First-principles data

Q: What does PBEsol give for PdRu3Ti8 [No. 123] (remark: without LO-TO splitting)?
A: The top optical phonon is 333 cm-1.

Q: What does rev-vdW-DF2 give for ordered MoOI0.5Cl3.5 [No. 1] (+1.5% (100) biaxial strain, out-of-plane dimension fixed) (remark: doubtful)?
A: The hole mass (harmonic mean over directions) is 2.704 m_e.

Task: estimate the MACE-MPA-0 (machine-learned potential) result for Hf3Ti2W [No. 123].
Answer: lowest optical phonon at the zone centre (negative if imaginary) 48.49 cm⁻¹

Q: What does v2-sregTM give for MoS2Se4Sn2 [No. 12]?
A: The density of states within about 0.2 eV of the Fermi level is 0.337 states/eV per atom and the largest spin moment on one atom is 1.438 μB.

Q: What does PBEsol give for AlNi12Si3 [No. 123] (uniaxial strain ε = +1.5% along [001])?
A: The volume is 10.5 Å³/atom.

Task: estimate the HSE06 result for Pd2W3 [No. 139] (+2% equibiaxial strain in (110)).
Answer: theoretical band gap 0.00 eV

Q: What does rev-vdW-DF2 give for CrTe3 [No. 11]?
A: The density is 6.872 g/cm³, the mean distance to the nearest neighbour is 2.733 Å, the lattice constant a is 6.161 Å, the lattice constant b is 3.640 Å, the lattice constant c is 9.791 Å and the β of the conventional cell is 106.9 °.

Q: What does r2SCAN give for SiV6W [No. 200]?
A: The volume is 13.5 Å³/atom.

Task: estimate the SevenNet-0 (machine-learned potential) result for IrTaTi2 [No. 40].
Answer: volume 16.2 Å³/atom

Task: estimate the TPSSh result for ilmenite-type CaO3Sn (-4.5% (0001) biaxial strain, out-of-plane dimension fixed).
Answer: theoretical smallest direct gap 5.274 eV

Task: estimate the HSE06 result for MnSe4W [No. 13].
Answer: net moment 0.51 μB/atom

Q: What does r2SCAN give for InGaS3 [P61] (+2% biaxial strain in the (0001) plane, other dimensions held)?
A: The theoretical band gap is 2.57 eV.
Measurements on unstrained InGaS3 (P61) find a band gap of 2.73 eV (imaging spectroscopic ellipsometry).